First-principles data

Within PBEsol+U, orthorhombic CuGeO$_{3}$ is found to have an ε(0) of 7.7. tetragonal CsAuBr3 perovskite in I4/mmm was studied in r2SCAN and r2SCAN+rVV10, where its ε(0) equals 16.7. NaErCl4 in P2/c was studied in r2SCAN and r2SCAN+rVV10, where its ε(0) equals 6.3. Within r2SCAN and HSE06, Cu4O(SeO3)3 in P-1 is found to have an ε(0) of 6.4. Cu$_{2}$HfSe$_{3}$ in C2/m was studied in r2SCAN, where its ε(0) equals 14.6. CaCd2Sb2 in P-3m1 was studied in r2SCAN and r2SCAN+rVV10, where its ε(0) equals 21.9. CaZnTi2O6 in C2/c was studied in r2SCAN, where its ε(0) equals 12.7. Within r2SCAN and PBEsol+U, stannite Cu$_{2}$FeSnS$_{4}$ is found to have an ε(0) of 13.4. Within r2SCAN, ferroelastic K$_{3}$Na(SeO$_{4}$)$_{2}$ is found to have an ε(0) of 6.6. NiAl$_{2}$O$_{4}$ in Imma was studied in PBEsol+U, where its ε(0) equals 9.1. When NiAl2O4 (alloy, Fd-3m) is measured, the static permittivity is 8.04 (microwave measurement). Pb$_{2}$PdBr$_{6}$ in P2$_{1}$/c was studied in r2SCAN and r2SCAN+rVV10, where its ε(0) equals 26.5. Sr$_{2}$MoO$_{5}$ in P1 was studied in r2SCAN, where its ε(0) equals 9.4. kilchoanite (Ca$_{3}$Si$_{2}$O$_{7}$) was studied in r2SCAN, where its ε(0) equals 8.4. Within r2SCAN+U and HSE06, Sr$_{3}$ZrV$_{2}$O$_{9}$ in C2 is found to have an ε(0) of 55.6. BaGaSbS4 in P21/m was studied in r2SCAN and r2SCAN+rVV10, where its ε(0) equals 16.3. Within r2SCAN+rVV10 and HSE06, FeN$_{2}$F$_{2}$ in C2/m is found to have an ε(0) of 3.8. Within r2SCAN, chalcopyrite MgSiN$_{2}$ in I$\bar{4}$2d is found to have an ε(0) of 8.5. As measured, MgSiN2 (Pna21) has a static permittivity of 9.5 (powder). Within r2SCAN and HSE06, Ca$_{6}$CoN$_{5}$ in P6$_{3}$/mcm is found to have an ε(0) of 13.3. Within r2SCAN, β-MoSi$_{2}$ is found to have an ε(0) of 52.2. La$_{2}$SeSF$_{2}$ in P4mm was studied in r2SCAN, where its ε(0) equals 17.8. SrRuTaO6 in P312 was studied in r2SCAN and HSE06, where its ε(0) equals 19.4. Tl$_{3}$VO$_{4}$ in Imm2 was studied in r2SCAN, where its ε(0) equals 20.7. Mg3In2S6 in R3 was studied in r2SCAN and r2SCAN+rVV10, where its ε(0) equals 8.0. MnGa$_{2}$MoO$_{6}$ in C2/c was studied in r2SCAN+U and HSE06, where its ε(0) equals 12.1.